Simulation summary

When copper difluoride in Pbca, No. 61 (+1% [100] uniaxial strain) is calculated with r²SCAN+D3(BJ) (remark: doubtful), the lattice constant c is 5.454 Å.
When Li2TaNbO6 in R3, No. 146 ((10-10) plane strained biaxially by +0.75%) is calculated with PBEsol, the lattice constant c is 14.29 Å, the density is 5.693 g/cm³, the mean distance to the nearest neighbour is 1.948 Å, the shortest distance from Ta to its first shell of neighbours is 1.907 Å, the longest distance from Ta to its first shell of neighbours is 2.100 Å and the strain normal to the (10-10) plane is -0.447 %.
When Ti2Ru3Al3 in P-4m2, No. 115 ((100) plane strained biaxially by +1.6%) is calculated with PBE, the lattice constant c is 8.286 Å, the density is 6.758 g/cm³, the mean distance to the nearest neighbour is 2.657 Å, the shortest distance from Ti to its first shell of neighbours is 2.640 Å, the longest distance from Ti to its first shell of neighbours is 2.987 Å and the strain normal to the (100) plane is -2.382 %.
In experiments on unstrained LiNbO3 (R-3), a = 5.212, c = 14.356 Å (powder, Powder X-ray Rietveld refinement). In experiments on unstrained LiNbO3 (trigonal, R3c), the density is 4.64 g/cm³ (X-ray density). We ran PBEsol on ilmenite-type lithium metaniobate ((10-10) plane strained biaxially by +1.2%) and found that its lattice constant c is 14.33 Å, its density is 4.382 g/cm³, its mean distance to the nearest neighbour is 1.937 Å, its shortest distance from Nb to its first shell of neighbours is 1.884 Å, its longest distance from Nb to its first shell of neighbours is 2.131 Å and its strain normal to the (10-10) plane is -0.717 %.
In the lab, unstrained CoTa2O6 (P42/mnm) shows a = 4.734, c = 9.171 Å (300 K, powder X-ray diffraction). When trirutile cobalt(II) tantalate (+1.5% [100] uniaxial strain) is calculated with PBEsol, the lattice constant c is 8.975 Å, the density is 8.411 g/cm³, the mean distance to the nearest neighbour is 1.991 Å, the shortest distance from O to its first shell of neighbours is 1.972 Å, the longest distance from O to its first shell of neighbours is 2.080 Å and the mean transverse strain is -0.582 %.
We ran LDA on PbBe2Ge2 in P4/nmm (+4.5% uniaxial strain along [100]) and found that its lattice constant c is 9.891 Å, its density is 7.497 g/cm³, its mean distance to the nearest neighbour is 2.493 Å, its shortest distance from Pb to its first shell of neighbours is 3.076 Å, its longest distance from Pb to its first shell of neighbours is 3.345 Å and its mean transverse strain is -1.616 %.
Measurements on AuBr (I41/amd) find a = 6.94, c = 9.252 Å (diffraction). We ran PBE+D3(BJ) on I-aurous bromide (remark: doubtful) and found that its lattice constant c is 9.070 Å and its mean distance to the nearest neighbour is 2.433 Å.
When HfZrNbN3 in P3m1, No. 156 ((10-10) plane strained biaxially by +2.4%) is calculated with PBE, the lattice constant c is 15.99 Å, the density is 9.428 g/cm³, the mean distance to the nearest neighbour is 2.245 Å, the shortest distance from N to its first shell of neighbours is 2.208 Å, the longest distance from N to its first shell of neighbours is 2.357 Å and the strain normal to the (10-10) plane is -1.963 %.
We ran PBEsol on WMoN2 in P-3m1, No. 164 ((10-10) plane strained biaxially by +1%) and found that its lattice constant c is 5.753 Å, its density is 12.76 g/cm³, its mean distance to the nearest neighbour is 2.175 Å, its shortest distance from Mo to its first shell of neighbours is 2.181 Å, its longest distance from Mo to its first shell of neighbours is 2.185 Å and its strain normal to the (10-10) plane is -0.748 %.
We ran PBEsol on Ba3ZrTi2O9 in P4mm, No. 99 (-1.2% [100] uniaxial strain) and found that its lattice constant c is 12.21 Å, its density is 6.210 g/cm³, its mean distance to the nearest neighbour is 2.135 Å, its shortest distance from Ti to its first shell of neighbours is 1.855 Å, its longest distance from Ti to its first shell of neighbours is 2.099 Å and its mean transverse strain is 0.430 %.
When Ga2Al2B3As7 in I-4m2, No. 119 (-1.2% [100] uniaxial strain) is calculated with PBEsol, the lattice constant c is 38.20 Å, the density is 4.823 g/cm³, the mean distance to the nearest neighbour is 2.241 Å, the shortest distance from Ga to its first shell of neighbours is 2.388 Å, the longest distance from Ga to its first shell of neighbours is 2.394 Å and the mean transverse strain is 0.231 %.
When MgZn5O6 in P31m (+2% biaxial strain in the (10-10) plane) is calculated with PBE, the lattice constant c is 5.382 Å, the density is 4.928 g/cm³, the mean distance to the nearest neighbour is 2.007 Å, the shortest distance from O to its first shell of neighbours is 1.997 Å, the longest distance from O to its first shell of neighbours is 2.031 Å and the strain normal to the (10-10) plane is -1.967 %.